MnCoB2 (Pmn2_1) / PBEsol / volume: 7.8 Å³/atom
NaCl-type RbH / r2SCAN / volume: 27.1 Å³/atom; vs experimental value: volume = 27.35 Å³/atom (298 K, diffraction)
zinc blende Si0.5Ge0.5 / GFN1-xTB (tight binding) / volume: 23.1 Å³/atom
Bi2O2Se (I4/mmm) / PBEsol / volume: 18.2 Å³/atom; vs experimental value: volume = 18.49 Å³/atom (diffraction)
B6P (R-3m) / r2SCAN / volume: 8.7 Å³/atom
NbV3O8 (C222) / MACE-MPA-0 (machine-learned potential) / volume: 12.3 Å³/atom
antifluorite Mg2Ge (Fm-3m) / PBE / volume: 22.0 Å³/atom
VSnH (P-6m2) / MACE-MPA-0 (machine-learned potential) (remark: doubtful: it relaxed to a cell whose proportions differ from the given one's by over 8%) / volume: 13.0 Å³/atom
SnCd2Se2Te (P-3m1) / MACE-MPA-0 (machine-learned potential) / volume: 26.7 Å³/atom
rock salt ScN (Fm-3m) / PBE / volume: 11.5 Å³/atom; vs experimental value: volume = 10.94 Å³/atom (diffraction)
Ca2NCl (P-3m1) / PBE / volume: 19.6 Å³/atom
Na2Li4InSb (R-3m) / MACE-MPA-0 (machine-learned potential) / volume: 21.0 Å³/atom
ordered Ga0.5In0.5As0.375P0.125Sb0.5 (P3m1) / PET-OMat-S+D3(BJ) (machine-learned potential) / volume: 28.3 Å³/atom
ordered In0.75Ga0.25P0.75As0.125Sb0.125 (Cm) / PBE / volume: 26.5 Å³/atom
ZnSnSb2 (Fdd2) / PBEsol / volume: 31.1 Å³/atom
Ba2CaMoO6 (Fm-3m) / r2SCAN / volume: 14.8 Å³/atom; vs experimental value: volume = 14.71 Å³/atom (diffraction)
Ta2NbC3 (Immm) / PET-OMAD-S (machine-learned potential) / volume: 11.0 Å³/atom
ordered Si0.5Sn0.5 (C2/m) / PBEsol / volume: 26.9 Å³/atom
ordered Ga0.5Al0.5Sb0.25P0.75 (P3m1) / PET-OMAD-S (machine-learned potential) / volume: 22.2 Å³/atom
MgSiO3 (R3c) / PET-OMat-S (machine-learned potential) / volume: 8.6 Å³/atom; vs experimental value: MgSiO3 (Pbca): volume = 10.40 Å³/atom (diffraction)
ordered PbSe0.5Te0.5 (R-3m) / PET-OMAD-S (machine-learned potential) / volume: 30.9 Å³/atom
thiospinel CuTi2S4 / PET-OMat-S (machine-learned potential) / volume: 17.9 Å³/atom; vs experimental value: volume = 17.89 Å³/atom (293 K, diffraction)
NiAg (Pm-3m) / PBEsol / volume: 13.4 Å³/atom
YScTa2O8 (P2) / TPSS / volume: 12.4 Å³/atom